r2SCANh gives Tl2LaClF4 in P4/mmm a calculated electronic band gap of 3.96 eV. r2SCAN+rVV10 gives Pm$_{2}$Ac$_{2}$AsS$_{2}$F$_{2}$ in R$\bar{3}$m (remark: 4f moments left out) a total magnetic moment per atom of 0.08 μ_B/atom. r²SCAN gives Ra2FeGeO6 in P21 a density ρ of 6.24 g/cm3, an energy above the convex hull of competing phases of 59 meV atom⁻¹ and a cohesive energy (E$_{coh}$) of 5.10 eV per atom. r²SCAN predicts that NaLiMnS$_{2}$ (sodium lithium manganese sulfide) in P3m1 has a density ρ of 2.62 g/cm3, an energy above the convex hull of competing phases of -17 meV atom⁻¹ and a cohesive energy (E$_{coh}$) of 3.69 eV per atom. the learned potential PET-MAD, at its own relaxed structure and not DFT's predicts that CsMgSbSe$_{3}$ in Cmcm has a mean atomic volume of the MLFF-optimized structure of 34.08 Å³ per atom, a formation energy ΔE$_{f}$ with structures relaxed and evaluated by a machine-learned interatomic potential of -0.900 eV per atom and a ΔE$_{MLIP}$ vs. competing phases (all phases MLIP-relaxed) of 161 meV atom⁻¹. r²SCAN gives KLiF2 in I-42d a calculated electronic band gap of 7.44 eV. r2SCAN+U predicts that Ni$_{3}$Fe$_{2}$GeO$_{8}$ in R3m has an enthalpy of formation of -1.58 eV per atom. r²SCAN predicts that MnCoRhSi in F-43m has a volume per atom of 12.2 Å³ per atom. Experimentally, Tl3TaS4 (I-43m) has a volume of 28.20 Å³/atom (diffraction). GGA-PBE gives Tl3TaS4 in P63 a volume per atom of 39.0 Å³ per atom. r2SCAN+rVV10 gives BaRuO2N in P4/mmm a total magnetic moment per atom of 0.00 μ_B/atom. r2SCAN+U gives Mn$_{3}$VF$_{8}$ (manganese vanadium fluoride) in Cmmm a maximum atomic magnetic moment μ$_{max}$ of 4.26 Bohr magnetons, a saturation magnetization of 0.15 T and an energetic preference for ferromagnetism over the lowest-lying alternative ordering of -13 meV per magnetic atom. In the lab, BaNiO2 (Cmcm) shows a volume of 15.58 Å³/atom (diffraction). r2SCAN+U predicts that BaNiO2 in Pmmm, orthorhombic has a volume per atom of 15.4 Å³ per atom. r²SCAN predicts that orthorhombic bismuth chromite has a maximum altermagnetic spin splitting of 0.24 eV, an average AM spin splitting of 0.036 eV and an energy by which the lowest altermagnetic ordering is favored over its best non-AM competitor of 4.4 meV per magnetic atom. r2SCAN+rVV10 predicts that La$_{3}$O$_{4}$I in P4/mmm has a density ρ of 6.11 g/cm3, an energy above the convex hull of competing phases of 7 meV atom⁻¹ and a cohesive energy (E$_{coh}$) of 6.69 eV per atom. r²SCAN predicts that intermetallic V$_{3}$Co in Pm$\bar{3}$n has a bulk modulus of 229 GPa. PBEsol+U+V (U and V by linear response) gives MnF$_{3}$ (manganese(III) fluoride) in C2/c (element: Mn) a band gap calculated with PBEsol+U+V of 2.09 eV. HSE predicts that LiCd$_{2}$InS$_{4}$ (lithium cadmium indium sulfide) in Cm has a total magnetic moment per atom of 0.00 μ_B/atom. HSE predicts that RbCdClF$_{2}$ in P4mm has a calculated E$_{g}$^dir of 5.01 eV, a density ρ of 3.84 g/cm3 and an energy above the convex hull of competing phases of 18 meV atom⁻¹. PBEsol+U+V (U and V by linear response) predicts that RbLiOs$_{2}$O$_{6}$ (rubidium lithium osmium oxide) in P6$_{3}$/mmc (element: Os) has a band gap calculated with PBEsol+U+V of 2.38 eV. r2SCAN+U predicts that infinite-layer SrFeO$_{2}$ has a calculated E$_{g}$^dir of 1.82 eV. r²SCAN predicts that Li2PtGa in F-43m has a total magnetic moment per atom of 0.00 μ_B/atom. r²SCAN predicts that PaMn$_{2}$P$_{2}$ (protactinium manganese phosphide) in Pnma has a total magnetic moment per atom of 0.00 μ_B/atom. a Pourbaix diagram (r2SCAN+rVV10, with tabulated energies of ions and oxides) predicts that IrSbSe in Pca2$_{1}$ has a maximum fraction of atoms other than O and H dissolved or released as gas at pH 7 between −0.7 and 0.7 V of 33 %, a volume ratio of oxygen-containing solid products to the parent phase at its least stable potential between −0.7 and 0.7 V at pH 7 of 0.0 and a max. ΔG$_{pbx}$ (pH 7, −0.7 to 0.7 V) of 0.35 eV per atom. HSE predicts that In$_{2}$PS in P2/m has a calculated electronic band gap of 1.42 eV. r²SCAN predicts that Fe$_{3}$GaO$_{6}$ (iron gallium oxide) in Pc has a maximum altermagnetic spin splitting of 0.19 eV, an average AM spin splitting of 0.043 eV and an energy by which the lowest altermagnetic ordering is favored over its best non-AM competitor of 20.7 meV per magnetic atom. r²SCAN predicts that BaAlO(BO3) in Pnma has an enthalpy of formation of -3.05 eV per atom. r2SCAN+U predicts that NiAsO$_{4}$ in P3$_{1}$21 (remark: the magnetic order is undecided) has a total magnetic moment per atom of 0.50 μ_B/atom. HSE predicts that AlHfO$_{2}$N in Pnma has a volume per atom of 9.8 Å³ per atom. r²SCAN predicts that Li$_{2}$SiN$_{2}$ in P2$_{1}$2$_{1}$2$_{1}$ has a density ρ of 2.42 g/cm3, an energy above the convex hull of competing phases of 60 meV atom⁻¹ and a cohesive energy (E$_{coh}$) of 4.54 eV per atom. HSE predicts that CdSiN$_{2}$ in Pna2$_{1}$ has a calculated electronic band gap of 2.81 eV. HSE predicts that Li$_{2}$CrN$_{2}$ (lithium chromium nitride) in Ibam has a calculated E$_{g}$^dir of 1.71 eV. r2SCAN+D4 gives (POCl$_{3}$)(Cl$_{2}$) in P2$_{1}$/m an enthalpy of formation of -0.92 eV per atom.